{"compound": "InAl2BP4", "space_group": "P3m1", "system": "(11-20) face, film 3.8 angstroms in thickness", "method": "PBEsol", "electron affinity χ [eV]": 3.93}
{"compound": "monoclinic indium(II) selenide", "system": "isolated sheet, 2L", "measured": "InSe (layered, R3m): electron affinity 4.45 eV (few layers)", "method": "r2SCAN+D4", "electron affinity χ [eV]": 3.80}
{"compound": "alpha-As2Te3", "space_group": "C2/m", "system": "sheet, 2 layers", "method": "SevenNet-l3i5+D3(BJ) (machine-learned potential)", "cleaving energy [J/m^2]": 0.46}
{"compound": "ZrSe2", "space_group": "P21/c", "method": "PET-MAD-S 1.6 (machine-learned potential)", "ω_max(Γ) of the simulation cell [cm⁻¹]": 254.1}
{"compound": "Pt5S3Se7", "space_group": "P3m1", "system": "As substituting for Se (site 6 of 7), 1 in 21", "method": "rev-vdW-DF2", "lattice constant a [Å]": 3.726, "c lattice constant [Å]": 24.62, "mean dopant–neighbour distance over the 3 closest atoms [Å]": 2.499, "ΔV/V (per-atom volumes) [%]": -0.744}
{"compound": "Hf2P2S", "space_group": "P-3m1", "system": "(11-20) surface, 7.5 Å film", "method": "revPBE", "workfunction [eV]": 4.05}
{"compound": "ScAlN2", "space_group": "P3m1", "system": "(11-20) face, film 8.3 angstroms in thickness", "method": "revPBE", "electron affinity χ [eV]": 1.96}
{"compound": "TiNbN2", "space_group": "P-6m2", "system": "(11-20) surface, 8.9 Å film", "method": "PBE", "workfunction [eV]": 3.90}
{"compound": "HfTiGe2Si2", "space_group": "C2", "method": "MACE-MPA-0 (machine-learned potential)", "compression modulus [GPa]": 140}
{"compound": "Ge2Si", "space_group": "Cm", "system": "neutral Ge vacancy (next to 1 Ge and 3 Si), 30-atom cell", "method": "PBE", "average outward relaxation of the first-neighbor shell around the defect [Å]": -0.273, "greatest distance moved by any host atom [Å]": 0.391}
{"compound": "PdSeS", "space_group": "Pca21", "system": "(100) face, film 5.8 angstroms in thickness", "measured": "bulk PdSeS (PdS2 type): band gap 0.65 eV", "method": "r2SCAN", "computed E_gap [eV]": 0.87}
{"compound": "TiSnGe4Si2O16", "space_group": "Pmm2", "method": "PBEsol", "formation energy per atom [eV atom⁻¹]": -2.11}
{"compound": "Mg3ZnO4", "space_group": "C2/m", "system": "(010) surface, 7.6 Å film", "method": "PBE", "⟨dNN⟩ [Å]": 2.047, "separation of the film's two opposite outermost atomic planes [Å]": 6.005, "shortest nearest-neighbor distance [Å]": 1.987}
{"compound": "W2MoSi6", "space_group": "C2/m", "system": "(100) face, film 5.9 angstroms in thickness", "method": "PET-MAD-S 1.6 (machine-learned potential)", "surface energy σ [J/m^2]": 2.56}
{"compound": "germanium", "method": "HSEsol", "computed minimum direct band gap [eV]": 0.257}
{"compound": "MgHgSe2", "space_group": "R3m", "method": "B3LYP", "computed largest energy gap near the Fermi level [eV]": 1.300, "computed electronic gap between occupied and empty levels [eV]": 1.300}
{"compound": "LaC2", "space_group": "Fmmm", "measured": "LaC2 (CaC2 type, I4/mmm): density 5.319 g/cm³", "method": "r2SCAN", "lattice constant a [Å]": 5.590, "cell parameter along the b axis [Å]": 5.594, "c lattice constant [Å]": 6.575, "ρ [g/cm3]": 5.262, "⟨dNN⟩ [Å]": 1.739, "mean nearest-neighbour (NN) separation for carbon [Å]": 1.287}
{"compound": "magnesium ditantalate", "space_group": "P42/mnm", "system": "(001) face, film 9.2 angstroms in thickness", "method": "PBEsol", "VBM depth below vacuum [eV]": 7.59}
{"compound": "TaNbAsP", "space_group": "Imm2", "method": "PBEsol", "remark": "doubtful", "mean magnitude of the group velocity on the Fermi surface [10⁵ m/s]": 3.232}
{"compound": "WTiSi2", "space_group": "Imm2", "method": "PBEsol", "DOS within ~0.4 eV of EF [states/eV per atom]": 0.440}
{"compound": "SnPb2Mg3Se6", "space_group": "C2/m", "system": "(010) face, film 12.4 angstroms in thickness", "method": "PBE0@PBE", "computed E_gap [eV]": 2.01}
{"compound": "W2NbC3", "space_group": "Cm", "method": "PBE", "DOS within ~0.4 eV of EF [states/eV per atom]": 0.379}
{"compound": "Fe5Co2", "space_group": "Fmmm", "system": "Zn-on-Co substitution (Zn_{Co}), 12.5% Zn doping", "method": "PBEsol", "DOS within ~0.4 eV of EF [states/eV per atom]": 0.960, "spin polarization near the Fermi level [%]": -21.80, "total spin moment ms of the cell [μ_B]": 60.54, "largest on-site spin moment [μ_B]": 2.579}
{"compound": "anatase-type zirconium oxide", "system": "(001) face, film 5.3 angstroms in thickness", "measured": "ZrO2 (phase not stated): electron affinity 2.5 eV", "method": "PBE", "electron affinity χ [eV]": 2.26}